Formula  Space group  Case  expt.  Theory  Remark  Result
alpha-FeHO2  -  -  -  PBE  not the ground state; doubtful  density of states within about 0.4 eV of the Fermi level 0.743 states/eV per atom; spin polarisation near the Fermi level -25.28 %
ordered Cd0.25Zn0.75Te  P3m1  (0001) biaxial strain, ε = -1.2%  -  PBEsol  -  theoretical smallest direct gap 0.874 eV
BaNb3O6  R3m  -1% uniaxial strain along [0001]  -  PBEsol  -  mean transverse strain 0.133 %
CGe4PbSi4  R3m  6 GPa  -  GFN1-xTB (tight binding)  -  density of states within about 0.2 eV of the Fermi level 0.305 states/eV per atom
rock-salt CaSe  Fm-3m  -  -  PBE+D3  -  volume 25.8 Å³/atom
ordered TiS1.5Se0.5  -  2D sheet, uniaxially strained by +2% along a shortest lattice vector, transverse dimensions unchanged  -  PBE  -  ionization energy 6.54 eV
ordered SnS0.25Se0.75  Imma  -  -  SevenNet-l3i5 (machine-learned potential)  -  energy of formation -0.42 eV/atom
Ni2Y  Fd-3m  -  a = 7.154 Å (diffraction)  LDA  -  density 8.025 g/cm³; mean distance to the nearest neighbour 2.613 Å; lattice constant a 6.990 Å; mean distance from the Ni site to its 6 nearest neighbours 2.471 Å
NbWC2  P-6m2  -  -  PET-MAD-S 1.6 (machine-learned potential)  -  volume 12.6 Å³/atom
HfSn2SSe5  -  sheet, +1% uniaxial strain along a shortest lattice vector  -  HSE06@PBE  doubtful  electron affinity 5.43 eV
CuGaSTe  R3m  uniaxial strain ε = -1% along [0001]  -  PET-MAD-S 1.6 (machine-learned potential)  without LO-TO splitting  top optical phonon 382 cm-1
silver chromium disulfide  R3m  (0001) biaxial strain, ε = -4.5%  -  PBEsol  -  strain normal to the (0001) plane 3.724 %
NbMoB4 (niobium molybdenum boride)  Pmmm  -  -  LDA (VWN)  -  density of states within about 0.2 eV of the Fermi level 0.405 states/eV per atom
YOs3AlSi (yttrium osmium aluminum silicide)  P6_3/mmc  -  -  PBE  -  theoretical band gap 0.00 eV
AlB3N4  Pm  -  -  rev-vdW-DF2  doubtful  hole mass (harmonic mean over directions) 0.961 m_e
BaTi2SnS6 (barium titanium tin sulfide)  P4/mmm  2 GPa  -  PBE  -  volume 21.4 Å³/atom